Crystal	Symmetry	Theory	Result	observed
MgMnTe$_{2}$ (magnesium manganese telluride)	P4/nmm, #129	r2SCAN	net moment 0.00 μB/atom	-
SrLaTiMoO6	Pc	r2SCAN	energy of formation -3.13 eV/atom	-
Ca$_{4}$MnO$_{5}$ (calcium manganese oxide)	P2/m, #10	r2SCAN+U	density 3.70 g/cm³	-
K$_{3}$RhO$_{3}$ (potassium rhodium oxide)	P$\bar{1}$, #2	a learned potential, which relaxed it where DFT didn't	volume, as a learned potential alone relaxes it 17.73 Å³ per atom; formation energy, as a learned potential alone relaxes it -1.245 eV per atom; energy above rivals, as a learned potential alone relaxes it 7 meV per atom	-
LuBiF6	Pmn21	r2SCAN	volume 12.9 Å³/atom	-
PdB	P63/mmc	r2SCAN	density 9.05 g/cm³; energy above competing phases 166 meV/atom; cohesive energy 5.19 eV/atom; states at Fermi level 0.30 per eV per atom	-
AlCr$_{3}$O$_{6}$ (aluminum chromium oxide)	P2, #3	r2SCAN+U	energy of formation -2.62 eV/atom	-
C2H5OCl	P21	r2SCAN+D4	density 1.33 g/cm³; energy above competing phases 383 meV/atom	-
MgOsSi	Pnma	r2SCAN	calculated band gap 0.00 eV	-
CsIn$_{3}$Te$_{5}$ (cesium indium telluride)	Cm, #8	r2SCAN+rVV10	energy of formation -0.62 eV/atom	-
CsSrBr3	Imma	HSEsol	energy of formation -2.20 eV/atom	-
Sr2OI2	Ibam	G0W0 with spin-orbit coupling	calculated band gap 5.14 eV	-
Ti-Cu-Zn compound Ti$_{2}$Cu$_{4}$Zn	R$\bar{3}$m, #166	r2SCAN	volume 13.2 Å³/atom	-
KO$_{6}$SbW	P$\bar{1}$, #2	HSE06	calculated band gap 4.13 eV	-
P$_{4}$S$_{4}$Te	P2$_{1}$, #4	r2SCAN+D4	density 2.60 g/cm³	-
LaCl$_{3}$ (lanthanum chloride)	P6$_{3}$/mmc, #194	r2SCAN	energy of formation -2.64 eV/atom	LaCl3 (P63/m): formation enthalpy = -1071 kJ/mol (298 K, evaluated from experimental literature data)
C15 Fe$_{2}$Gd	Fd$\bar{3}$m, #227	r2SCAN	calculated band gap 0.00 eV	-
Na2Zn2O3	P21/c	r2SCAN	density 4.20 g/cm³; energy above competing phases 6 meV/atom; cohesive energy 3.52 eV/atom	-
B$_{2}$Be$_{7}$C$_{3}$	R3m, #160	PBE	volume 6.8 Å³/atom	-
Gd$_{2}$LuRhS$_{6}$ (gadolinium lutetium rhodium sulfide)	P2$_{1}$/c, #14	r2SCAN	energy of formation -1.85 eV/atom	-
TiFe5Si2	P4/mmm	r2SCAN	calculated band gap 0.00 eV	-
BGeLiO$_{4}$	I$\bar{4}$, #82	r2SCAN	bulk modulus 98 GPa	-
IrS$_{3}$Si	R$\bar{3}$, #148	r2SCAN+rVV10	net moment 0.00 μB/atom	-
GaGe$_{2}$NaO$_{6}$ pyroxene	-	r2SCAN	volume 11.4 Å³/atom	volume = 11.46 Å³/atom (293 K, diffraction)